Computed values

1. Hf$_9$Ni$_5$Ge$_8$ [No. 71]: DFT (PBE) volume 16.6 Å³ per atom
2. Pb2SnTiO6 [R3m]: DFT (PBE) volume 13.5 Å³ per atom
3. CoAs2 [P21/c]: MACE-MPA-0 (machine-learned potential) volume 15.7 Å³ per atom [experiment: volume = 15.42 Å³/atom (diffraction)]
4. Ge$_4$S$_5$Se$_2$Te [No. 8]: DFT (PBE) volume 22.9 Å³ per atom
5. MnCoFe$_6$ [No. 25], at 8 GPa: CHGNet 0.3.0 (machine-learned potential) volume 10.0 Å³ per atom
6. PbVN$_2$ [No. 166], at 8 GPa: PET-OMat-S (machine-learned potential) volume 12.3 Å³ per atom
7. Li$_4$NbCu$_3$O$_8$ [No. 12], (001)-plane biaxial strain: +3%: DFT (PBEsol) volume 9.8 Å³ per atom
8. ordered Sc$_{0.5}$Ga$_{0.5}$N [No. 160], at 1.5 GPa: DFT (PBEsol) volume 12.7 Å³ per atom
9. Y2LuScO6 [P-6m2]: SevenNet-l3i5 (machine-learned potential) volume 14.4 Å³ per atom
10. TiPBr [No. 156], (0001)-plane biaxial strain: -1.5%: PBE+D3(BJ) volume 20.2 Å³ per atom
11. InGaSeTe [No. 160]: PBE+D3(BJ) volume 29.6 Å³ per atom
12. hcp metallic silver [No. 194]: rSCAN volume 17.3 Å³ per atom [experiment: volume = 17.81 Å³/atom (diffraction)]
13. face-centered cubic nickel: PW91 volume 10.9 Å³ per atom [experiment: volume = 10.94 Å³/atom (293 K, diffraction)]
14. ZrVN$_2$ [No. 25]: DFT (r2SCAN) volume 10.5 Å³ per atom
15. ordered Sc$_{0.5}$Al$_{0.5}$N [No. 166]: DFT (PBEsol) volume 9.7 Å³ per atom
16. hexagonal barium vanadium trisulfide: DFT (r2SCAN) volume 22.4 Å³ per atom [experiment: volume = 21.97 Å³/atom (diffraction)]
17. cubic tungstia, ε_[110] = -1%, uniaxial: DFT (PBEsol) volume 13.7 Å³ per atom [experiment: unstrained WO3 (P21/c): volume = 13.24 Å³/atom (diffraction)]
18. CuAu-ordered GaSb$_{0.5}$As$_{0.5}$: PBE+D3(BJ) volume 26.1 Å³ per atom
19. mackinawite (iron monosulfide): rVV10 volume 16.4 Å³ per atom [experiment: volume = 16.98 Å³/atom (diffraction)]
20. Fe2Pt3Co3 [P4mm], +0.8% biaxial strain in the (001) plane: DFT (PBEsol) volume 12.6 Å³ per atom
21. Ti3V2CN4 [R3m], at 9 GPa: SevenNet-l3i5 (machine-learned potential) volume 9.0 Å³ per atom
22. WGeSi [No. 107], (100)-plane biaxial strain: +1.5%: PET-MAD-S 1.6 (machine-learned potential) volume 14.5 Å³ per atom
23. W$_2$MoO$_9$ [No. 65]: CHGNet 0.3.0 (machine-learned potential) volume 15.7 Å³ per atom
24. alpha-titanium: GFN1-xTB (tight binding) volume 18.2 Å³ per atom [experiment: volume = 17.66 Å³/atom (diffraction)]